First-principles data

Calculations on HgZn2F6 (space group C2/m) with HSE06 yield a volume per atom of 14.0 Å3/atom.

With r2SCAN, we obtain for EuYO3 (europium yttrium oxide) (space group P3m1, no. 156) a volume per atom of 14.0 Å3/atom.

Calculations on Tl3Ge2F11 (space group I4/mmm) with r2SCAN yield a volume per atom of 17.2 Å3/atom.

Calculations on V2OF3 (space group Amm2, no. 38) with r2SCAN+U yield a volume per atom of 11.7 Å3/atom.

With HSE06, we obtain for K3Ag3As2 (potassium silver arsenide) (space group R-3m, no. 166) a volume per atom of 28.5 Å3/atom. Experiment gives it a volume of 27.64 Å³/atom (diffraction).

Calculations on Pd2MnGe (space group P63/mmc) with r2SCAN yield a volume per atom of 16.1 Å3/atom.

With r2SCAN, we obtain for VCoAs (vanadium cobalt arsenide) (space group F-43m, no. 216) a volume per atom of 13.9 Å3/atom.

With r2SCAN, we obtain for ScF3 (scandium fluoride) (space group Pnma, no. 62) a volume per atom of 10.6 Å3/atom. In experiments on ScF3 (Pm-3m), the volume is 16.15 Å³/atom (300 K, diffraction).

Calculations on LiClO4 (space group Pnma, no. 62) with r2SCAN0 yield a volume per atom of 11.6 Å3/atom. Experimentally, it has a volume of 11.91 Å³/atom (173 K, diffraction).

Calculations on Li2NiW2O8 (lithium nickel tungsten oxide) (space group P-1, no. 2) with PBE yield a volume per atom of 10.6 Å3/atom. Experimentally, it has a volume of 10.34 Å³/atom (diffraction).

With r2SCAN, we obtain for ZnBe3ReN5 (space group Cc) a volume per atom of 9.3 Å3/atom.

With PBE+U, we obtain for Sr2CoMoO6 (strontium cobalt molybdenum oxide) (space group C2/m, no. 12) a volume per atom of 12.7 Å3/atom.

Calculations on Mn3Al2O8 (space group P-1) with r2SCAN yield a volume per atom of 9.5 Å3/atom.

With HSE06+D3, we obtain for PdPtBr4 (palladium platinum bromide) (space group R3m, no. 160) a volume per atom of 25.9 Å3/atom.

With PBE, we obtain for ordered GdMg0.5Zn0.5 (space group P4/mmm, no. 123) a volume per atom of 25.8 Å3/atom.

Calculations on HfGeTe3 (space group C2/m, no. 12) with r2SCAN+rVV10 yield a volume per atom of 30.5 Å3/atom.

Calculations on LaAuO6Se (space group C2/m, no. 12) with r2SCAN+rVV10 yield a volume per atom of 16.2 Å3/atom.

With PBE, we obtain for ordered Cs0.2Li0.8F (space group P-42m, no. 111) a volume per atom of 15.2 Å3/atom.

Calculations on Tl2ReF6 (thallium rhenium fluoride) (space group P-3m1, no. 164) with r2SCAN yield a volume per atom of 16.6 Å3/atom.

With PBE, we obtain for AgCsF3 perovskite (space group I4/mcm, no. 140) a volume per atom of 19.0 Å3/atom. Experimentally, it has a volume of 17.94 Å³/atom (diffraction).

With r2SCAN, we obtain for SrPa2O6 (strontium protactinium oxide) (space group P-31m, no. 162) a volume per atom of 17.0 Å3/atom.

Calculations on Li2CuFeO4 (space group I-4m2) with r2SCAN+U yield a volume per atom of 8.7 Å3/atom.

Calculations on Mn3Al8O18 (manganese aluminum oxide) (space group R-3, no. 148) with r2SCAN yield a volume per atom of 8.7 Å3/atom.

Calculations on Cr3FeB2 (space group F222) with r2SCAN yield a volume per atom of 9.2 Å3/atom.